Calculated properties

Calculations on BiOsO₄ (C2/c, monoclinic) with DFT-r2SCAN yield an energy of formation of -1.24 eV/atom.
Calculations on Li2CaMnF6 (R3) with DFT-PBE yield an energy of formation of -3.01 eV/atom.
With r2SCAN+U, we obtain for CsTiF4 (Pmna) an energy of formation of -3.55 eV/atom.
With r2SCAN+D4, we obtain for Bi₅Se₂S₃I₅ (Cm, monoclinic) an energy of formation of -0.47 eV/atom. As measured, BiS0.6Se0.4I (alloy, Pnma) has a formation enthalpy of -111.6 kJ/mol, or -0.3856 eV/atom (298 K, EMF of concentration cells).
Calculations on Cs₂FeO(AsO₄) (C2/m, monoclinic) with r2SCAN+U yield an energy of formation of -1.78 eV/atom.
Calculations on AuRhO₂ (R3̄m, rhombohedral) with r2SCAN+rVV10 yield an energy of formation of -0.68 eV/atom.
Calculations on Ti₂Cd₄O (P3̄m1, trigonal) with DFT-r2SCAN yield an energy of formation of -0.78 eV/atom.
With optB86b-vdW, we obtain for SnBrCl (Amm2) an energy of formation of -0.97 eV/atom.
Calculations on Nb₂V₂O₇F₅ (P1, triclinic) with r2SCAN+rVV10 yield an energy of formation of -2.94 eV/atom.
Calculations on Ra₂AcNbO₆ (C2/m, monoclinic) with DFT-r2SCAN yield an energy of formation of -3.19 eV/atom.
Calculations on GeSi₂O₆ (C2/c, monoclinic) with DFT-PBE yield an energy of formation of -2.37 eV/atom.
With DFT-HSE06, we obtain for chalcopyrite MgSiAs₂ (I4̄2d, tetragonal) an energy of formation of -0.39 eV/atom.
Calculations on RbBaHfTaO₆ (F4̄3m, cubic) with DFT-r2SCAN yield an energy of formation of -3.27 eV/atom.
Calculations on Cs₂LiLaAs₂ (Ibam, orthorhombic) with DFT-r2SCAN yield an energy of formation of -0.93 eV/atom.
With DFT-r2SCAN, we obtain for Gd₂ZnSi₃ (P6₃/mmc, hexagonal) an energy of formation of -0.69 eV/atom.
With r2SCAN+rVV10, we obtain for CaMn₂N₂ (P3̄m1, trigonal) an energy of formation of -0.79 eV/atom.